Computed values

hexagonal GeTiW(10-10) surface (space group P-62m, hexagonal), 12.1 Å thin film
functional: DFT-PBE
E_vac − EF: 4.3 eV

tetragonal Co3Ru2Si5(1 1 0) surface (space group P4/mmm, tetragonal), 8.1 Å thin film
functional: DFT-PBE
E_vac − EF: 4.7 eV

CoFe, (100) film, about 8 Å thick, with Pt for the outermost Fe
functional: PBE+rVV10L
E_vac − EF: 5.0 eV

MnP-type nickel monosilicide(1 0 0) surface, 10.3 Å thin film
functional: DFT (r2SCAN)
E_vac − EF: 4.9 eV
experiment: NiSi (Pnma): work function 4.7 eV

epsilon-Ti2N (space group P42/mnm), (001) surface, 6.0 Å film
functional: revPBE
E_vac − EF: 2.4 eV

BiSbSeTe2, neutral antisite Bi on the Se sublattice (Bi_{Se}) in a sheet, 20 atoms/cell
functional: DFT-PBE
E_vac − EF: 5.0 eV

monoclinic niobium dioxide(1 0 0) surface (space group C2/m, monoclinic), 18.4 Å thin film
functional: DFT-PBEsol
E_vac − EF: 2.8 eV

Tl2WCl6 (space group Fm-3m), (110) surface, 14.2 Å film
functional: DFT-PBE
E_vac − EF: 4.6 eV

CuAl2-type NiTa2(1 0 1) surface (space group I4/mcm, tetragonal), 9.6 Å thin film
functional: DFT-PBE
E_vac − EF: 4.3 eV

Sn (space group P63/mmc), (0001) surface, 15.3 Å film, hydrogen-capped
functional: rVV10
E_vac − EF: 4.7 eV

orthorhombic CHfSiTi(1 0 0) surface (space group Pmn21, orthorhombic), 9.1 Å thin film
functional: DFT-PBE
E_vac − EF: 3.3 eV

1T-vanadium ditelluride, 2D form, 3L
functional: optB86b-vdW
E_vac − EF: 4.8 eV
experiment: VTe2 (P-3m1): work function 4.7 eV (film, 1 layer, (001) face, 300 K, synchrotron photoemission)

molybdenum ditelluride, Sb dopant on a Te site (Sb_{Te}) in a sheet, 4.17% Sb doping
functional: DFT-PBEsol
remark: doubtful
E_vac − EF: 4.9 eV

orthorhombic AuCoGeSi(1 0 0) surface (space group Pmn21, orthorhombic), 3.6 Å thin film
functional: DFT-PBE
E_vac − EF: 4.6 eV

hexagonal AsPd2(10-10) surface (space group P-62m, hexagonal), 5.8 Å thin film
functional: DFT-PBEsol
E_vac − EF: 4.8 eV

Hf3C2N (space group Immm), (010) surface, 6.8 Å film
functional: AM05
E_vac − EF: 3.0 eV